At the MACE-MPA-0 (machine-learned potential) level, α-ZrCr2 shows a shear modulus (Hill average) of 38.22 GPa, a Young's modulus (Hill average) of 107.4 GPa, an elastic constant C11 of 215.8 GPa, an elastic constant C12 of 176.2 GPa, an elastic constant C44 of 59.27 GPa and a Poisson's ratio (Hill average) of 0.406. At the MACE-MPA-0 (machine-learned potential) level, Mn5 Os1 (No. 38) shows a bulk modulus of 201 GPa. According to LDA, Ni1 Rh2 Zr1 (No. 47) has a density of states within about 0.4 eV of the Fermi level of 0.999 states/eV per atom. At the HSE06 level, KTaO3 (Pm-3m) (-1% biaxial strain in the (110) plane) shows a computed smallest direct gap of 4.127 eV, an energy relative to the unstrained cell of 3.723 meV/atom and a mean in-plane stress, positive in tension of -4.485 GPa. When unstrained KTaO3 (Pm-3m) is measured, the smallest direct gap is 4.35 eV (single crystal, spectroscopic ellipsometry). At the GGA-PBEsol level, Cd3PbSeTe3 (P3m1) (remark: doubtful) shows a mean electronic relative permittivity of 9.113 and a long-wavelength refractive index (mean over directions) of 3.019. According to RS-DDH+SOC, F4 Xe1 (No. 87) (at 4 GPa) has a computed band gap of 6.17 eV. According to r²SCAN, Hf3 Sn2 Ta1 (No. 164) (lattice fixed to that of Ti3TaSn2) has a density of states within about 0.2 eV of the Fermi level of 0.447 states/eV per atom, a shear modulus (Hill average) of 72.63 GPa, a Young's modulus (Hill average) of 196.3 GPa, an elastic constant C11 of 342.4 GPa, an elastic constant C12 of 183.8 GPa and an elastic constant C13 of 137.7 GPa. According to rVV10, C6H4F8N2O6 (No. 2) (-1.5% axial strain along [100] at fixed cross-section) has a mean electron effective mass of 6.58 electron masses. At the AM05 level, RuAl2 (Fddd) (+2% biaxial strain in the (001) plane, other dimensions held) (remark: doubtful: the gap is so narrow that the bands may be crossed or inverted) shows a computed band gap of 0.11 eV. As measured, unstrained RuAl2 (Fddd) has a band gap of 0.3 eV (polycrystal, 95% dense, Arrhenius fit of resistivity above 500 K). At the r²SCAN level, Si2 Ti1 W1 (No. 31) (biaxially strained by -3.6% in the (010) plane) shows a computed band gap of 0.00 eV. At the r²SCAN+D4 level, C10H4Bi2S2 (No. 14) shows a volume of 14.3 Å³ per atom. According to r²SCAN, Y2Mn3OsSi4 (P-4m2) has a net magnetic moment of 0.70 μB per atom. According to revTPSS, Ag4 Au3 Mg2 (No. 12) (at 5 GPa) has a density of states within about 0.2 eV of the Fermi level of 0.236 states/eV per atom. At the HSE06 level, Al5 Co6 Si1 (No. 65) shows a net magnetic moment of 0.28 μB per atom. According to r²SCAN, Ge4 Ru7 (No. 44) has a formation energy of -0.05 eV per atom. According to LDA, Na3CrH6 (C2/m) has a largest spin moment on one atom of 2.867 μB. At the GGA-PBEsol level, As6 Ge3 Mg4 P2 Si1 (No. 1) (-1.5% [001] uniaxial strain) shows a mean electron effective mass of 0.14 electron masses. At the PET-OMat-S (machine-learned potential) level, Cr2AgN (Pmmn) (remark: not the ground state) shows a volume of 12.3 Å³ per atom. At the r²SCAN level, Mn4P3 (C2/m) (at 9 GPa) shows a volume of 11.9 Å³ per atom. At the sX-LDA level, F8 In1 Na5 (No. 166) (relaxed from R-3m) shows an onset of strong absorption (10 per μm) of 8.678 eV, a reflectance at 589 nm of 1.737 %, a refractive index at 589 nm of 1.304, an extinction coefficient at 589 nm of 0.000, a refractive index at 193 nm of 1.392 and an extinction coefficient at 193 nm of 0.000. At the HSE06 level, La1 O4 Ta1 (No. 36) (sheared by +0.75% between the [001] and [100] axes) shows a mean distance to the nearest neighbour of 2.020 Å, a shortest distance from O to its first shell of neighbours of 1.901 Å and a longest distance from O to its first shell of neighbours of 2.081 Å. According to r²SCAN, Zr4HfSiN2 (P-6m2) has a lattice constant a of 3.250 Å, a lattice constant c of 14.57 Å, a density of 7.467 g/cm³, a mean distance to the nearest neighbour of 2.462 Å, a shortest distance from N to its first shell of neighbours of 2.278 Å and a longest distance from N to its first shell of neighbours of 2.281 Å. At the r²SCAN level, Ag8 Au1 (No. 139) shows a volume of 17.3 Å³ per atom. According to rev-vdW-DF2, Se8 Ta1 W3 (No. 187) (biaxially strained by +0.8% in the (0001) plane) has a volume of 21.2 Å³ per atom.